First-principles data

At the optB86b-vdW level, yttrium dialuminide [Fd-3m, no. 227] shows an elastic stiffness c33 of 178 GPa, an elastic stiffness c44 of 58.2 GPa and an elastic stiffness c66 of 58.2 GPa.
According to r2SCANh, alpha-MoO3 [Pnma] has an ω_max(Γ) with LO-TO splitting of 1089 cm⁻¹.
At the PBE0 level, scheelite-type sodium metaperiodate [I4₁/a, no. 88] shows a calculated E_g (direct) of 4.88 eV.
According to RPBE, B20 MnSi [P213] has a cell length a of 4.546 angstrom. Experiment gives it a = 4.56 Å (cubic).
According to PBE, C14 Laves phase NbFe2 [P63/mmc] has a Nb spin moment of 0.12 Bohr magnetons.
At the r2SCAN level, A15 Ti₃Au shows a cell length a of 5.094 angstrom. Measurements on Ti3Au (Pm-3n) find a = 5.097 Å (A15).
According to r2SCAN+D4, iseite (Mn₂Mo₃O₈) has a magnetic moment per atom of 0.00 μ_B/atom.
According to optB86b-vdW, Rb₅Li₆B₁₁O₂₂ [C2, no. 5] has an average volume per atom of 12.4 Å3/atom. Experimentally, it has a volume of 12.34 Å³/atom (153 K, diffraction).